Q: What does r2SCAN+rVV10 give for Si7C6Ge in R3m (remark: doubtful: it includes the strain energy of another functional's geometry)?
A: The E_form is -0.14 eV per atom.

Task: estimate the DFT-PBEsol result for Ga3InN4 in P-4m2 ((001) biaxial strain, ε = -1.2%).
Answer: mean atomic volume 12.2 Å³ per atom

Task: estimate the DFT (r2SCAN) result for Ta2YLaO8 in P2.
Answer: hole effective mass (harmonic mean over directions) 2.101 m0

Task: estimate the DFT-PBE result for W2MoGeSi5 in Cm (+1.5% uniaxial strain along [001]).
Answer: cell length a 8.578 Å, cell length b 3.232 Å, c lattice constant 9.889 Å, crystal density 8.879 g/cm3, average nearest-neighbor distance 2.614 Å and shortest center-to-vertex distance in the Ge coordination polyhedron 2.614 Å

Q: What does DFT-PBE give for Ni2Fe in Fd-3m?
A: The mean atomic volume is 11.7 Å³ per atom.

Q: What does DFT-PBEsol give for InAu3 in P-3m1 (remark: doubtful)?
A: The electronic DOS in a window of about ±0.2 eV centered on the Fermi energy is 0.304 states/eV per atom.

Q: What does DFT (LDA) give for Heusler Pd2MnSb in Fm-3m (+1.6% [001] uniaxial strain)?
A: The net magnetic moment μ is 1.05 μB per atom.
As measured, unstrained Pd2MnSb (Fm-3m) has a net moment of 1.1 μB/atom.

Task: estimate the DFT (LDA) result for ZrClF in P63/mmc (lattice fixed to that of TiClF).
Answer: average nearest-neighbor distance 2.069 Å and average distance from the Zr site to its 2 nearest neighbors 1.937 Å

Task: estimate the DFT (r2SCAN) result for CrAuSiO4 in Pnma.
Answer: net magnetic moment μ 0.43 μB per atom

Q: What does HSE06@PBE give for Mo2W2S3Se5 in P3m1 (P = 2 GPa)?
A: The theoretical energy band gap is 0.94 eV.

Q: What does rSCAN give for InAlO3 in R3m (on the lattice of GaAlO3)?
A: The effective mass of electrons is 0.44 m0.

Task: estimate the DFT-PBE result for RbS4I in F-43m.
Answer: E_form 0.35 eV per atom

Q: What does r2SCAN+D3(BJ) give for AlAgSSe in R3m?
A: The E_form is -0.67 eV per atom.

Task: estimate the DFT-PBE result for Ge5C3 in P-43m (+2% [001] uniaxial strain).
Answer: ΔE vs. the undeformed cell 3.092 meV/atom and applied uniaxial stress (σ > 0 for tension) 3.675 GPa

Q: What does DFT (LDA) give for Al2Ga3BN6 in Cm?
A: The theoretical energy band gap is 3.19 eV.

Q: What does DFT-PBE give for ReMo3S8 in P-6m2?
A: The electronic DOS in a window of about ±0.4 eV centered on the Fermi energy is 0.255 states/eV per atom, the spin polarization ratio near the Fermi energy is 12.49 % and the max. atomic spin moment ms is 0.278 μB.